{"compound": "B2 CoAl", "system": "(001)-plane biaxial strain: +1.6%, cell clamped out of plane", "method": "GGA-PBEsol", "density of states N(E) averaged over approximately EF ± 0.2 eV [states/eV per atom]": 0.455, "mean magnitude of the group velocity on the Fermi surface [10⁵ m/s]": 3.074, "isotropically averaged Drude plasma energy [eV]": 3.951, "ab-plane unscreened plasma frequency [eV]": 3.982, "c-axis Drude plasma frequency [eV]": 3.888, "⟨ρλ⟩ (orientational average) [10⁻¹⁶ Ω m²]": 16.98}
{"compound": "CsCl-type LiAg", "space_group": "Pm-3m", "method": "GGA-PBEsol", "density of states N(E) averaged over approximately EF ± 0.2 eV [states/eV per atom]": 0.293, "isotropically averaged Drude plasma energy [eV]": 7.666, "⟨ρλ⟩ (orientational average) [10⁻¹⁶ Ω m²]": 9.441}
{"compound": "C54 TiSi2", "system": "under an applied pressure of 6 GPa", "method": "r²SCAN", "density of states N(E) averaged over approximately EF ± 0.2 eV [states/eV per atom]": 0.333, "isotropically averaged Drude plasma energy [eV]": 5.434, "⟨ρλ⟩ (orientational average) [10⁻¹⁶ Ω m²]": 11.91, "observed": "TiSi2 (Fddd) at ambient pressure: plasma energy 4.2 eV (Drude fit to optical constants)"}
{"compound": "hcp Hf", "system": "under an applied pressure of 6 GPa", "method": "MS2", "density of states N(E) averaged over approximately EF ± 0.2 eV [states/eV per atom]": 0.720, "mean magnitude of the group velocity on the Fermi surface [10⁵ m/s]": 3.827}
{"compound": "In", "space_group": "I4/mmm", "system": "+4.5% shear strain between [001] and [100]", "method": "r²SCAN", "density of states N(E) averaged over approximately EF ± 0.2 eV [states/eV per atom]": 0.420, "mean magnitude of the group velocity on the Fermi surface [10⁵ m/s]": 15.56, "strain energy [meV per atom]": 1.224, "shear stress σs [GPa]": 0.357}
{"compound": "AsAlNSb", "space_group": "#160", "method": "GGA-PBE", "density of states N(E) averaged over approximately EF ± 0.2 eV [states/eV per atom]": 0.056}
{"compound": "RuAl", "space_group": "P63/mmc", "system": "on the lattice of AgAl", "method": "rev-vdW-DF2", "density of states N(E) averaged over approximately EF ± 0.2 eV [states/eV per atom]": 1.253, "mean magnitude of the group velocity on the Fermi surface [10⁵ m/s]": 3.044}
{"compound": "Pd3Ti", "space_group": "Pm-3m", "system": "on the lattice of Pd3Sn", "method": "GGA-PBE", "remark": "doubtful", "density of states N(E) averaged over approximately EF ± 0.2 eV [states/eV per atom]": 0.436}